{"compound": "tetragonal LuUO4", "space_group": "I4_1/amd", "method": "r2SCAN meta-GGA", "mass per unit volume [g/cm³]": 10.71, "energy relative to competing phases [meV/atom]": 11, "atomisation energy per atom [eV/atom]": 7.25}
{"compound": "tetragonal SrFe2Si2", "space_group": "I4/mmm", "method": "DFT (PBE)", "total magnetic moment per atom [μB per atom]": 0.00}
{"compound": "Mn2VO4", "space_group": "C2/m", "method": "r2SCAN meta-GGA", "V/N [Å3/atom]": 10.9}
{"compound": "orthorhombic CeRe4P2", "space_group": "Cmmm", "method": "DFT (PBE)", "V/N [Å3/atom]": 16.2}
{"compound": "cubic Cs2AgLuBr6", "space_group": "Fm-3m", "method": "HSE06 hybrid DFT", "total magnetic moment per atom [μB per atom]": 0.00}
{"compound": "monoclinic RhPtGa2", "space_group": "P2_1", "method": "r2SCAN meta-GGA", "mass per unit volume [g/cm³]": 12.55, "energy relative to competing phases [meV/atom]": 46, "atomisation energy per atom [eV/atom]": 4.87, "D(E_F) [per eV per atom]": 0.46}
{"compound": "Ta3Co2B3Te", "space_group": "C2/m", "system": "wavelength: 633, thickness: 10", "method": "r2SCAN+rVV10, for the best-conducting or the mean polarisation", "remark": "above a zero of ε1 at 0.76 eV that is too damped to count", "energy of the first plasmon for the polarisation of highest conductivity or averaged over polarisations [eV]": 22.47}
{"compound": "trigonal LiMnVCl6", "space_group": "P312", "method": "PBEsol+U", "max. Gamma-point phonon frequency (incl. LO/TO splitting) [cm^-1]": 360}
{"compound": "cubic Ba2ThHfO6", "space_group": "Fm-3m", "method": "r2SCAN meta-GGA", "V/N [Å3/atom]": 16.7}
{"compound": "rhombohedral Ba2GdBiO6", "space_group": "R-3", "method": "DFT (PBE)", "E_f [eV/atom]": -2.39}
{"compound": "RbNi2Se2", "space_group": "I4/mmm", "method": "HSE06 hybrid DFT", "calculated band gap [eV]": 0.00, "measured": "band gap = 0 eV (metallic, no gap)"}
{"compound": "tetragonal La9Hg3N4", "space_group": "P4/mmm", "system": "no spin", "method": "r2SCAN meta-GGA", "V/N [Å3/atom]": 25.1}
{"compound": "gamma-lithium iron dioxide", "method": "r2SCAN+U", "V/N [Å3/atom]": 8.9}
{"compound": "NaFe5O8", "space_group": "Pmna", "method": "r2SCAN+U", "largest site-resolved magnetic moment [μ_B]": 3.95, "magnetisation μ_0M [T]": 0.39, "magnetic energy difference ΔE = E_other − E_FM (lowest-energy other order) [meV per magnetic atom]": -259}
{"compound": "tetragonal CsFe2(PO4)2", "space_group": "I-4", "method": "r2SCAN meta-GGA", "D(E_F) [per eV per atom]": 0.769}
{"compound": "double perovskite barium dysprosium niobate", "method": "r2SCANh", "remark": "4f levels left out", "calculated band gap [eV]": 4.37}